First-principles data

Sn3Si4Ge7 [R3m, no. 160], R3m order with 29% unlike pairs; GFN1-xTB (tight binding); elastic tensor component C44 25.13 GPa; Poisson's ratio (Voigt–Reuss–Hill average) 0.313; calculated Vickers hardness (empirical relation) 4.290 GPa; polycrystalline longitudinal elastic wave velocity v_l 4.755 km s⁻¹; v_t (polycrystal) 2.481 km s⁻¹; Debye temperature Θ_D from the average sound velocity 282.2 K
CuAlCl2Br2 [Cm]; PBE+D3(BJ); mean atomic volume 23 Å3/atom
NbWSe4 [P-3m1]; PBEsol; density of states within about 0.4 eV of the Fermi energy 0.386 states/eV per atom
RbBe2BO3F2 [R32, no. 155]; PBE; reciprocal of the direction-averaged inverse hole effective mass 2.654 m₀
LaGaB2O6 [R3, no. 146]; r²SCAN+rVV10; E_form -2.8 eV atom⁻¹
Ag2TaNbO6 [Cm]; PBE; theoretical bandgap 1.7 eV
Zn6S5Se [P-4m2, no. 115], +1.5% uniaxial strain along [110]; PET-OMat-S (machine-learned potential); energy relative to the unstrained structure 0.899 meV atom⁻¹; σ (uniaxial, tension positive) 0.907 GPa
Mo3Ag [P2/m, no. 10], +1.5% uniaxial strain along [100]; LDA; density of states within about 0.2 eV of the Fermi energy 0.737 states/eV per atom; energy relative to the unstrained structure 1.485 meV atom⁻¹; σ (uniaxial, tension positive) 1.758 GPa
CsBaBr3 [Pnma]; r²SCAN; E_form -2.5 eV atom⁻¹
Ti3V3Al2C4 [P3m1, no. 156]; r²SCAN; mean atomic volume 12 Å3/atom
HfZr3O8 [Pmm2, no. 25], +1.6% biaxial strain in the (100) plane; PBE; theoretical bandgap 4.1 eV
Mn3FeNi3O8 [C2/m, no. 12]; PBE+U; maximum spin magnetic moment on a single atom 4.550 μ_B
Ag [R-3m, no. 166]; WC; theoretical bandgap 0.0 eV [measured: Ag (Fm-3m): band gap = 0 eV (a metal, no gap)]
FeRhPd2 [Fm-3m, no. 225]; MACE-MPA-0 (machine-learned potential); lowest optical phonon frequency at Γ (imaginary shown as negative) 119.5 cm-1
CdHg3STe3 [Pmm2]; PET-MAD-S 1.6 (machine-learned potential) (remark: without LO-TO splitting); highest-frequency Γ mode without LO–TO splitting 228 cm-1
In5C3N [P6_3mc, no. 186]; PBE; theoretical bandgap 0.0 eV
wurtzite GaN, at 9 GPa; PBE0@PBE; theoretical E_g^dir 3.967 eV [measured: GaN (hexagonal, P63mc) at ambient pressure: band gap = 3.4 eV]
CsSbP2O8 [P-3, no. 147], +1.6% uniaxial strain along [0001]; MACE-MPA-0 (machine-learned potential); energy relative to the unstrained structure 0.574 meV atom⁻¹; σ (uniaxial, tension positive) 0.713 GPa
Pt3NiAl4 [R3, no. 146], -1.2% biaxial strain in the (0001) plane; EAM (force field); energy relative to the unstrained structure 1.848 meV atom⁻¹; average in-plane stress (tensile positive) -1.621 GPa
RuCoPtIr [P4mm]; SevenNet-0 (machine-learned potential); lowest optical phonon frequency at Γ (imaginary shown as negative) 38.86 cm-1
Pb2SeTe [Cm]; PBEsol (remark: doubtful); reciprocal of the direction-averaged inverse hole effective mass 0.121 m₀
C11b TaNi2, at 15 GPa; r²SCAN; mean atomic volume 12 Å3/atom [measured: TaNi2 (I4/mmm) at ambient pressure: volume = 13.11 Å³/atom (diffraction)]
SnGeSi8 [R3m, no. 160], -0.75% biaxial strain in the (0001) plane; PBE; strain perpendicular to the (0001) plane 0.342 %
Pb2ZrTiO6 [Cm, no. 8]; PBE; v_t (polycrystal) 1.919 km s⁻¹; Debye temperature Θ_D from the average sound velocity 266.2 K
SnTe [R3m]; LDA+SOC; mean atomic volume 31 Å3/atom [measured: SnTe (Fm-3m): volume = 31.11 Å³/atom (diffraction)]
SbB5P6 [Cm, no. 8]; GFN1-xTB (tight binding); mean atomic volume 14 Å3/atom
Sn4S5Se3 [P3m1], -0.5% biaxial strain in the (0001) plane; PBE+D3(BJ); mean atomic volume 24 Å3/atom
Hf2ZrS2Se4, sheet, +2.25% uniaxial strain in its plane, at right angles to a shortest lattice vector, other dimensions held; HSE06@PBE; theoretical bandgap 1.7 eV
LiSrP [P-62m, no. 189]; LDA; average electron effective mass 0.34 m₀
rock-salt HfN [Fm-3m, no. 225]; r²SCAN; elastic tensor component C44 127.8 GPa; Poisson's ratio (Voigt–Reuss–Hill average) 0.258; polycrystalline longitudinal elastic wave velocity v_l 6.096 km s⁻¹; v_t (polycrystal) 3.482 km s⁻¹; Debye temperature Θ_D from the average sound velocity 510.6 K [measured: C44 = 150 GPa (295 K, neutron scattering), Poisson's ratio = 0.25 (cubic), Debye temperature = 421 K (B1, calorimetric, computed per mole of metal atoms only, low-temperature specific heat)]
Zn3O2S [Imm2]; PBE (remark: doubtful); reciprocal of the direction-averaged inverse hole effective mass 0.299 m₀
Ni2In-type MnNiGe, -3% uniaxial strain along [1-100]; PBE; density of states within about 0.2 eV of the Fermi energy 0.696 states/eV per atom; spin polarization near the Fermi level -16.13 %; maximum spin magnetic moment on a single atom 2.824 μ_B; energy relative to the unstrained structure 7.945 meV atom⁻¹; σ (uniaxial, tension positive) -6.585 GPa